r²SCAN run on In₃AgSb₂Te₂ in P-4m2, No. 115, cadmium atom occupying an indium lattice site (Cd_In) (next to 2 Sb and 2 Te), substitution level 1/12 finished: lattice constant a = 4.589 Å, lattice constant c = 13.13 Å, mean distance from the doped site to its 4 nearest neighbours = 2.821 Å, change in volume per atom = -0.399 %
r2SCAN+rVV10 run on α-As2Te3 in C2/m, Mo substituting for As (6-fold site), 12.5% Mo finished: lattice constant a = 14.48 Å, lattice constant b = 4.037 Å, lattice constant c = 9.972 Å, mean distance from the doped site to its 6 nearest neighbours = 2.809 Å, change in volume per atom = -1.013 %
r²SCAN run on Ga₄InBAs₆ in P-4m2, No. 115, aluminum atom occupying an indium lattice site (Al_In), substitution level 1/4 finished: lattice constant a = 3.924 Å, lattice constant c = 16.97 Å, mean distance from the doped site to its 4 nearest neighbours = 2.439 Å, change in volume per atom = -0.986 %
r²SCAN run on stannite ZnCu₂GeS₄, chlorine atom occupying a sulfur lattice site (Cl_S), doped with 3.12% chlorine finished: lattice constant a = 5.296 Å, lattice constant c = 10.65 Å, mean distance from the doped site to its 4 nearest neighbours = 2.529 Å, change in volume per atom = 0.882 %
r²SCAN run on Al₄Ga₃ZnLa₂ in P-4m2, No. 115, tin atom occupying a gallium lattice site (Sn_Ga) (5-fold site), substitution level 1/12 finished: lattice constant a = 4.408 Å, lattice constant c = 10.61 Å, mean distance from the doped site to its 5 nearest neighbours = 2.772 Å, change in volume per atom = 1.578 %
PBEsol run on ScPtAgIn, (110) film, about 12 Å thick finished: lattice constant a = 4.652 Å, lattice constant b = 6.579 Å, mean distance to the nearest neighbour = 2.775 Å, height between the outermost atoms = 9.516 Å
r²SCAN run on BiAuCs₂ in Cmcm, No. 63, antimony atom occupying a bismuth lattice site (Sb_Bi), substitution level 1/8 finished: lattice constant a = 11.87 Å, lattice constant b = 8.023 Å, lattice constant c = 7.467 Å, mean distance from the doped site to its 2 nearest neighbours = 2.658 Å, change in volume per atom = -0.602 %
r²SCAN run on OsSi2 in Cmce finished: lattice constant a = 10.17 Å, lattice constant b = 8.107 Å, lattice constant c = 8.222 Å; vs expt.: a = 10.15, b = 8.117, c = 8.223 Å (on the paper's own axes)